First-principles data

Task: estimate the r2SCAN result for orthorhombic Ba2RuO3 (Immm).
Answer: energy of a vacancy of O in a face 4.40 eV

Q: What does r2SCAN give for the B interstitial in cubic Fe2Pd (Fd-3m)?
A: The binding energy of one added B atom is -1.09 eV, the volume that one added B atom takes up is 9.7 Å³ and the change of the cell's net moment with one B atom added is -1.53 μB.

Task: estimate the r2SCAN+rVV10 result for the (103) surface of La4Sb3O4 (I4/mmm).
Answer: surface energy 0.67 J/m²

Q: What does r2SCAN give for monoclinic U3HfN4 (P2/c)?
A: The magnetic moment is 0.66 μB per atom.

Task: estimate the DD-r2SCANH with spin-orbit coupling result for orthorhombic SrY2Se4 (Pnma).
Answer: excess of the least direct gap over the band gap by DD-r2SCANH 0.00 eV

Q: What does r2SCAN give for ilmenite-type ZnSiO3 (R-3)?
A: The shear modulus is 77 GPa and the Young's modulus is 206 GPa.

Task: estimate the r2SCAN result for monoclinic La4RuSi5O18 (Pm).
Answer: computed least direct gap 1.22 eV

Q: What does r2SCAN+rVV10 give for LiZn2AlSe4 (I-42m)?
A: The density is 4.43 g/cm³, the energy above competing phases is 6 meV/atom and the cohesive energy is 3.47 eV/atom.

Q: What does r2SCAN give for tetragonal Hf2Ni2Sn (P42/mnm)?
A: The density is 11.86 g/cm³, the cohesive energy is 5.64 eV/atom and the states at Fermi level is 0.43 per eV per atom.

Q: What does r2SCAN give for iron dissolved at low concentration in tetragonal MoSi (P4/nmm)?
A: The heat of solution of Fe is 0.78 eV, the heat of solution of Fe at saturation is 0.91 eV and the change of volume by one atom of Fe is -3.7 Å³.

Q: What does r2SCAN give for C14 ScRu2?
A: The shear modulus is 54 GPa and the Young's modulus is 148 GPa.

Task: estimate the r2SCAN result for monoclinic In2TeSe2 (Cc).
Answer: electronic permittivity by r2SCAN 8.50

Q: What does evGW0 give for monoclinic ordered Sc0.25Al0.75N (Cm)?
A: The computed band gap is 5.62 eV.

Task: estimate the r2SCAN+U result for tetragonal molybdenum pentoxide (P4/n).
Answer: bulk modulus 34 GPa

Q: What does r2SCAN+rVV10 give for Ge2SiSe6 (I-42d)?
A: The shear modulus is 15 GPa and the Young's modulus is 38 GPa.

Task: estimate the r2SCAN result for hexagonal Hf2ZnN (P63/mmc).
Answer: bulk modulus 154 GPa

Q: What does r2SCAN give for monoclinic AgNb3O8 (P21/c)?
A: The density is 5.67 g/cm³, the energy above competing phases is -1 meV/atom and the cohesive energy is 6.30 eV/atom.

Q: What does HSE06 give for triclinic Si2Te (P-1)?
A: The computed band gap is 0.47 eV.

Q: What does HSE06 give for cubic Ca4B6O13 (I-43m)?
A: The computed band gap is 6.73 eV.

Measurements on GdCuSn (P63mc) find an ordered moment of 6 μB (polycrystal, for Gd, 4 K, neutron powder diffraction).
Q: What does r2SCAN give for GdCuSn (P63mc)?
A: The largest atomic moment is 7.11 μB, the magnetisation is 0.00 T, the size of the spin polarisation at Fermi level is 0.00 % and the lead of parallel spins over the best other order is -11 meV per magnetic atom.

Q: What does r2SCAN+rVV10 give for YMg2Pt (Cmcm)?
A: The density is 6.41 g/cm³, the energy above competing phases is 11 meV/atom, the cohesive energy is 4.25 eV/atom and the states at Fermi level is 0.52 per eV per atom.

Q: What does r2SCAN give for the Ne interstitial in tetragonal CaCu4P2 (P42/mnm)?
A: The change of the cell's net moment with one Ne atom added is 0.00 μB.

Task: estimate the r2SCAN+rVV10 result for Ho6FeBi2 (P-62m) (remark: 4f moments left out; the magnetic order is undecided).
Answer: largest atomic moment 2.57 μB, magnetisation 0.02 T, size of the spin polarisation at Fermi level 44 % and lead of parallel spins over the best other order 4 meV per magnetic atom

Task: estimate the r2SCAN result for NaCaBi2 (P4/mmm).
Answer: formation energy -0.65 eV per atom

Task: estimate the r2SCAN+U result for a triclinic LuY7Cr8Te8O48(001) slab (P-1).
Answer: ionization energy 6.18 eV

Experimentally, Nb2Al (P42/mnm) has a density of 6.87 g/cm³.
Task: estimate the r2SCAN+rVV10 result for sigma-phase Nb2Al.
Answer: density 6.94 g/cm³, energy above competing phases -59 meV/atom, cohesive energy 6.11 eV/atom and states at Fermi level 0.61 per eV per atom

As measured, Li2CuO2 (Immm) has a formation enthalpy of -778.2 kJ/mol (powder, 298 K, oxide melt drop solution calorimetry).
Q: What does r2SCAN give for orthorhombic lithium cuprate (Immm)?
A: The formation energy is -1.55 eV per atom.

Task: estimate the r2SCAN result for a triclinic Mn4Ru3Ga2(010) slab (P-1).
Answer: surface energy 1.84 J/m²

Task: estimate the r2SCAN result for hexagonal Sc5Ru3 (P63/mcm).
Answer: magnetic moment 0.00 μB per atom

Task: estimate the r2SCAN+U result for triclinic Sr16Mn8O29 (P1).
Answer: bulk modulus 114 GPa

Task: estimate the r2SCAN result for rhombohedral NaCaSi4 (R3m).
Answer: mean energy of a set of vacancies 1.74 eV

Task: estimate the r2SCAN result for a tetragonal Sm5Ir3(221) slab (P4/ncc).
Answer: work function 2.81 eV